Formula & Space group & Case & Functional & Remark & Result & lab value \\
\hline
Sn$_2$Si$_2$CGe$_3$ & Cmm2, no. 35 & - & DFT (r2SCAN) & - & a 7.872 Å; unit-cell edge length b 15.64 Å; c-axis lattice parameter 5.561 Å & - \\
Na$_2$H$_2$Ni$_3$P$_2$O$_{10}$ & P$\bar{1}$, no. 2 & - & DFT (r2SCAN) & - & a 4.938 Å; unit-cell edge length b 5.647 Å; c-axis lattice parameter 7.648 Å & - \\
ordered Ga$_{0.5}$Al$_{0.5}$P & Pmm2, no. 25 & tin-for-aluminum substitution (Sn$_{Al}$) (site 1 of 2), substitution level 1/6 & DFT (r2SCAN) & - & a 3.878 Å; unit-cell edge length b 11.74 Å; c-axis lattice parameter 5.483 Å; avg. dopant–NN distance (4 neighbors) 2.554 Å; volumetric strain based on volume per atom 1.967 % & - \\
molybdic oxide-II & - & bismuth-for-molybdenum substitution (Bi$_{Mo}$), substitution level 1/8 & r2SCAN+rVV10 & - & a 3.897 Å; unit-cell edge length b 3.728 Å; c-axis lattice parameter 7.108 Å; avg. dopant–NN distance (4 neighbors) 2.043 Å; volumetric strain based on volume per atom 1.501 % & - \\
γ-tellurium(IV) oxide & - & - & hybrid DFT (HSE06) & - & a 4.467 Å; unit-cell edge length b 4.911 Å; c-axis lattice parameter 8.879 Å & a = 4.351, b = 4.898, c = 8.576 Å (diffraction, on the paper's own axes) \\
MnCO3 & P2/c & - & hybrid DFT (HSE06) & not the ground state & a 3.823 Å; unit-cell edge length b 4.800 Å; c-axis lattice parameter 6.138 Å; D$_{calc}$ 3.539 g cm⁻³; avg. NN distance r$_{NN}$ 1.456 Å; interaxial angle β in the conventional cell 106.7 deg & MnCO3 (rhodochrosite, R-3c): density 3.7 g/cm³ (at STP) \\
CuBiSF$_2$ & Cmcm, no. 63 & - & hybrid DFT (HSE06) & - & a 3.854 Å; unit-cell edge length b 13.19 Å; c-axis lattice parameter 7.223 Å; D$_{calc}$ 6.196 g cm⁻³; avg. NN distance r$_{NN}$ 2.256 Å; mean nearest-neighbour (NN) distance of bismuth for a coordination number of 8 2.546 Å & - \\
Tl$_3$TaS$_4$ & I$\bar{4}$3m, no. 217 & niobium-for-tantalum substitution (Nb$_{Ta}$), substitution level 1/4 & DFT (r2SCAN) & - & a 7.740 Å; avg. dopant–NN distance (4 neighbors) 2.283 Å; volumetric strain based on volume per atom -0.223 % & - \\
VMoPtNi & Pmmm, no. 47 & titanium-for-vanadium substitution (Ti$_{V}$), substitution level 1/8 & DFT (r2SCAN) & - & a 3.621 Å; unit-cell edge length b 3.776 Å; c-axis lattice parameter 3.951 Å; avg. dopant–NN distance (12 neighbors) 2.701 Å; volumetric strain based on volume per atom 0.533 % & - \\
ordered InSe$_{0.5}$S$_{0.5}$ & P3m1, no. 156 & bromine-for-selenium substitution (Br$_{Se}$) (site 2 of 3), substitution level 1/9 & r2SCAN+D3(BJ) & - & a 3.952 Å; c-axis lattice parameter 24.94 Å; avg. dopant–NN distance (3 neighbors) 2.822 Å; volumetric strain based on volume per atom 0.624 % & - \\
L12 PtNi$_3$ & - & gold-for-platinum substitution (Au$_{Pt}$), substitution level 1/8 & DFT (r2SCAN) & - & a 3.631 Å; avg. dopant–NN distance (12 neighbors) 2.592 Å; volumetric strain based on volume per atom 0.596 % & - \\
BaPbZr$_2$O$_6$ & Fm$\bar{3}$m, no. 225 & - & hybrid DFT (HSE06) & - & a 8.341 Å; D$_{calc}$ 7.129 g cm⁻³; avg. NN distance r$_{NN}$ 2.258 Å; mean nearest-neighbour (NN) distance of zirconium for a coordination number of 6 2.085 Å & - \\
MoNi$_2$Si$_3$ & Pmc2$_1$, no. 26 & vanadium-for-molybdenum substitution, substitution level 1/4 & DFT (r2SCAN) & - & a 3.426 Å; unit-cell edge length b 8.609 Å; c-axis lattice parameter 5.158 Å; avg. dopant–NN distance (10 neighbors) 2.577 Å; volumetric strain based on volume per atom -0.795 % & - \\
Rb$_4$AuICl$_2$ & P2/m, no. 10 & oxygen-for-chlorine substitution (O$_{Cl}$) (site 2 of 2), substitution level 1/8 & hybrid DFT (HSE06) & - & a 8.475 Å; unit-cell edge length b 4.882 Å; c-axis lattice parameter 8.546 Å; avg. dopant–NN distance (6 neighbors) 3.218 Å; volumetric strain based on volume per atom -1.675 % & - \\
Sr$_5$AgZn$_4$ & P4/mmm, no. 123 & - & DFT (r2SCAN) & - & a 3.851 Å; c-axis lattice parameter 19.78 Å; D$_{calc}$ 4.570 g cm⁻³; avg. NN distance r$_{NN}$ 3.362 Å; smallest interatomic separation 3.358 Å & - \\
FrTlCl$_3$ & R$\bar{3}$, no. 148 & cesium-for-francium substitution (Cs$_{Fr}$), substitution level 1/6 & DFT-PBEsol & - & a 7.892 Å; c-axis lattice parameter 18.78 Å; avg. dopant–NN distance (12 neighbors) 3.910 Å; volumetric strain based on volume per atom -0.246 % & - \\
Ti$_7$NbN$_8$ & R$\bar{3}$m, no. 166 & hydrogen-for-nitrogen substitution (H$_{N}$) (site 2 of 4), 4.17% H doping & DFT (r2SCAN) & - & a 3.004 Å; c-axis lattice parameter 59.02 Å; avg. dopant–NN distance (6 neighbors) 2.111 Å; volumetric strain based on volume per atom -0.296 % & - \\
In$_3$AlN$_3$P & P3m1, no. 156 & oxygen-for-nitrogen substitution (O$_{N}$) (next to 1 Al), substitution level 1/12 & DFT (r2SCAN) & - & a 3.576 Å; c-axis lattice parameter 11.90 Å; average distance from the dopant atom to the nearest neighboring atom 1.833 Å; volumetric strain based on volume per atom 0.617 % & - \\
orthorhombic antiperovskite Sr$_3$SiO & - & germanium-for-silicon substitution (Ge$_{Si}$), substitution level 1/8 & DFT (r2SCAN) & - & a 7.145 Å; unit-cell edge length b 10.09 Å; c-axis lattice parameter 7.123 Å; avg. dopant–NN distance (8 neighbors) 3.377 Å; volumetric strain based on volume per atom 0.050 % & - \\
Pt7Cu2 & P-31m & Li substituting for Cu, 1 in 6 & DFT (r2SCAN) & - & a 4.732 Å; c-axis lattice parameter 6.757 Å; avg. dopant–NN distance (12 neighbors) 2.708 Å; volumetric strain based on volume per atom -0.103 % & - \\
BeZnGe2N4 & I-4 & Sn substituting for Ge (site 2 of 2), 1 in 10 & DFT (r2SCAN) & - & a 4.377 Å; c-axis lattice parameter 8.696 Å; avg. dopant–NN distance (4 neighbors) 2.048 Å; volumetric strain based on volume per atom 1.737 % & - \\
L12 MnPt$_3$ & - & lead-for-manganese substitution (Pb$_{Mn}$), substitution level 1/8 & DFT-PBEsol & - & a 3.898 Å; avg. dopant–NN distance (12 neighbors) 2.828 Å; volumetric strain based on volume per atom 2.000 % & - \\
Cs8SeCl5Br2 & C2/m & close pair & hybrid DFT (HSE06) & - & a 17.54 Å; unit-cell edge length b 20.40 Å; c-axis lattice parameter 10.08 Å; minimum Se–Se separation 5.042 Å & - \\
TiWCo$_3$Al$_3$ & P$\bar{4}$m2, no. 115 & manganese-for-tungsten substitution (Mn$_{W}$), substitution level 1/4 & DFT (r2SCAN) & - & a 3.736 Å; c-axis lattice parameter 7.715 Å; avg. dopant–NN distance (12 neighbors) 2.633 Å; volumetric strain based on volume per atom -0.909 % & - \\